First-principles data

Calculations on Ta3Si5 [Pmmm] (constrained to the Ta3Ge5 lattice) with PBE yield an average nearest-neighbour interatomic distance of 2.653 angstrom and a mean distance between the silicon site and the 8 closest atoms of 2.726 angstrom.
Calculations on Nb4VC2N3 [Cm] with PBEsol yield a cell length a of 10.24 angstrom, a unit cell dimension b of 3.085 angstrom, a c-axis lattice parameter of 7.525 angstrom, a density of 7.829 g cm⁻³, an average nearest-neighbour interatomic distance of 2.121 angstrom and a β angle of the conventional unit cell of 119.3 deg.
With SevenNet-0 (machine-learned potential), we obtain for Sb5GaN4As2 [P31m] a minimum optical phonon frequency ω_min at the Γ point (imaginary modes negative) of -35.87 cm^-1.
With PBEsol, we obtain for Fe5Co2Pt2Ni [P4/mmm] (+2% uniaxial strain along [110], other dimensions held) a density of electronic states g(E) within roughly 0.2 eV on either side of the Fermi level of 0.820 states/eV per atom, a near-EF spin polarization of -56.38 %, a maximum site-projected spin moment of 2.788 μ_B and a σ (uniaxial, tension positive) of 6.040 GPa.
With PET-OMAD-S (machine-learned potential), we obtain for germanium(II) telluride [F-43m] a mean atomic volume of 36 Å3/atom. As measured, GeTe (Fm-3m) has a volume of 27.16 Å³/atom (diffraction).
With LDA, we obtain for wurtzite Si0.5Ge0.5 (under 4 GPa) a mean atomic volume of 20 Å3/atom.
Calculations on WSnS2Te2 [Imm2] (-1% biaxial strain in the (100) plane) with PBEsol yield a cell length a of 7.045 angstrom, a unit cell dimension b of 8.215 angstrom, a c-axis lattice parameter of 11.26 angstrom, a density of 6.339 g cm⁻³, an average nearest-neighbour interatomic distance of 2.551 angstrom and a d_min(Sn–first shell) of 2.617 angstrom.
Calculations on a free-standing 2D crystal of ordered Hf0.5Zr0.5S2 with GLLB-SC yield a direction-averaged hole mass mh (harmonic mean) of 0.301 m₀.